DFT results

Compound, Space group, Case, Method, Volume [Å³/atom], experiment
MgCu₅O₆, "P3m1, No. 156", -, MACE-MPA-0 (machine-learned potential), 11.7, -
stishovite (SiO₂), -, at 2 GPa, PET-OMat-S (machine-learned potential), 8.0, SiO2 (P42/mnm) at ambient pressure: volume = 7.77 Å³/atom (diffraction)
face-centered cubic Rh, -, -, r²SCAN, 14.0, volume = 13.75 Å³/atom (diffraction)
Al₃P₂As, "Imm2, No. 44", -, LDA, 20.8, -
1T-PtSe₂, "P3̄m1, No. 164", -, PBE+D3(BJ), 19.8, volume = 20.18 Å³/atom (diffraction)
Be3ZnO3Se, Pm, -0.75% uniaxial strain along [100], PBEsol, 10.8, -
ordered In₀.₁₂₅Ga₀.₅Al₀.₃₇₅Sb, "R3m, No. 160", -1.2% biaxial strain in the (10-10) plane, PBEsol, 29.1, -
Cd₂HgTe₃, "I4̄m2, No. 119", -2.4% biaxial strain in the (001) plane, PET-OMAD-S (machine-learned potential), 33.9, -